Calculated properties

Crystal, Symmetry, System, Method, Remark, Calculated band gap E_g [eV], lab value
monoclinic Cs3BS3, "P2_1/c, no. 14", -, DFT-r2SCAN, -, 2.88, -
rhombohedral Zr3Ru4Bi, "R-3m, no. 166", -, r²SCAN+rVV10, -, 0.00, -
In2Al3As5, Pmn21, -, G0W0 with spin-orbit coupling, -, 1.39, -
hexagonal YNb3O6, "P-62m, no. 189", -, DFT-HSE06, -, 1.92, -
Ba3MgCdSb2Te2, R3m, -, G0W0 with spin-orbit coupling, -, 1.31, -
rhombohedral CaIrO3, "R-3, no. 148", spin polarization neglected, DFT-r2SCAN, -, 0.00, "CaIrO3 (post-perovskite, Cmcm): band gap 0.34 eV (resistivity)"
trigonal Ti5Re3Pt, "P3m1, no. 156", -, DFT (LDA), -, 0.00, -
Zn7BeSe8, F-43m, -, r²SCAN+rVV10, -, 2.12, -
CsCuMgTe2, Cmme, -, DFT-HSE06, -, 2.71, -
Ba2NdCu3O6, P4/mmm, -, DFT-r2SCAN, 4f levels left out, 0.00, -
triclinic Mg10V2O13, "P-1, no. 2", -, DFT-HSE06, -, 3.10, -
monoclinic Al3NbO4(PO4)2, "P2/c, no. 13", -, DD-r²SCANH with spin-orbit coupling, -, 9.36, -
Ga2S3, P-3m1, -, DD-r²SCANH with spin-orbit coupling, -, 2.97, Ga2S3 (α): optical gap 3.42 eV (77 K)
orthorhombic NaVO3, "Pbcn, no. 60", -, DFT-HSE06, -, 4.88, "NaVO3 (C2/c): band gap 3.1 eV (powder, 295 K, diffuse reflectance)"
orthorhombic Ca3TeSeS, "Imm2, no. 44", -, DFT-HSE06, -, 2.45, -
orthorhombic Lu2SnS4, "Pnma, no. 62", -, DFT-HSE06, -, 2.19, -
orthorhombic Cr2VBO6, "Pnma, no. 62", -, DFT-HSE06, -, 2.92, -
Li3La5Bi3FeV4O24, P1, -, DFT-HSE06, -, 2.49, -
tetragonal BaCu2O4, "I4_1/a, no. 88", -, DFT-HSE06, -, 2.23, -
hexagonal KZnHTe, "P6_3mc, no. 186", -, DD-r²SCANH with spin-orbit coupling, -, 3.46, -
triclinic ordered In3AsSe2.5S0.5, "P1, no. 1", -, DFT-HSE06, -, 1.38, -
orthorhombic LiBa4BiTe3, "Pbcm, no. 57", -, r²SCAN+rVV10, -, 1.32, -
triclinic Li6Be2O5, "P-1, no. 2", -, GW (G0W0 from r²SCAN), -, 8.38, -
monoclinic Cs3TaO3(O2), "Cm, no. 8", -, DFT-HSE06, -, 5.25, -